Computed values

CuZnHgBSe4 (space group C2) by r2SCAN → V/N 21 Å³ per atom
ordered Mg0.25Cd0.25Hg0.5Te0.125Se0.875 (space group I4mm, No. 107) by PET-OMat-S (machine-learned potential) → V/N 24 Å³ per atom
ordered Cd0.5Hg0.5Te0.75S0.25 (space group P1, No. 1) by PBEsol → V/N 32 Å³ per atom
Hf3ZrCo2 (space group Pmc21) by r2SCAN → V/N 18 Å³ per atom
LiFeSi2O6 (space group C2/c, No. 15) by rigid-ion Morse (force field) (remark: not the ground state) → V/N 10 Å³ per atom [experimental value: volume = 10.39 Å³/atom (diffraction)]
NbCoAl intermetallic (space group Pnma, No. 62) by r2SCAN+rVV10 → V/N 14 Å³ per atom
ordered In0.5Ga0.5Se0.25S0.75 (space group Fmm2, No. 42) by r2SCAN → V/N 24 Å³ per atom
Li2SiS3 (space group Cc, No. 9) by HSE06 → V/N 19 Å³ per atom
CuAg6Pd5Sn4 (space group Fmm2) by PBEsol → V/N 17 Å³ per atom
VCrRh10 intermetallic (space group Cm, No. 8) by HSE06 → V/N 13 Å³ per atom
MgZrPd2 (space group Cmcm) by SevenNet-l3i5 (machine-learned potential) → V/N 18 Å³ per atom
Bi3AsSe2 (space group C2/c) by r2SCAN → V/N 28 Å³ per atom
cesium silver sulfide (CsAgS3) (space group C2/c, No. 15) by PET-OMat-S+D3(BJ) (machine-learned potential) → V/N 27 Å³ per atom
matlockite-type BaFI by AM05 → V/N 29 Å³ per atom [experimental value: volume = 28.74 Å³/atom (diffraction)]
Mg8N4HF3 (space group R-3m, No. 166) by HSE06 → V/N 11 Å³ per atom
chromium molybdenum carbide (CrMo2C2) (space group C2/m, No. 12) by PBEsol → V/N 11 Å³ per atom
full-Heusler Ba2AuSb by PBEsol → V/N 33 Å³ per atom
chalcopyrite CuGaSe2 (space group I-42d) by PBEsol → V/N 22 Å³ per atom [experimental value: volume = 21.76 Å³/atom (293 K, diffraction)]
ZrTi2Ni4Ge4 (space group Imm2) by MACE-MPA-0 (machine-learned potential) → V/N 14 Å³ per atom
SbSe2 (space group R-3m, No. 166) by LDA (remark: doubtful: it relaxed to a cell whose proportions differ from the given one's by over 8%) → V/N 25 Å³ per atom
BaIrPtGa2 intermetallic (space group P4/nmm, No. 129) by r2SCAN+SOC → V/N 21 Å³ per atom
magnesium yttrium palladium phosphide (MgYPd5P2) (space group P4/mmm, No. 123) by r2SCAN → V/N 16 Å³ per atom
Ge2TeSe (space group P4/mmm) by rev-vdW-DF2 → V/N 25 Å³ per atom
ordered Cd0.6Zn0.4Se0.2Te0.8 (space group Cm, No. 8) by PBEsol → V/N 30 Å³ per atom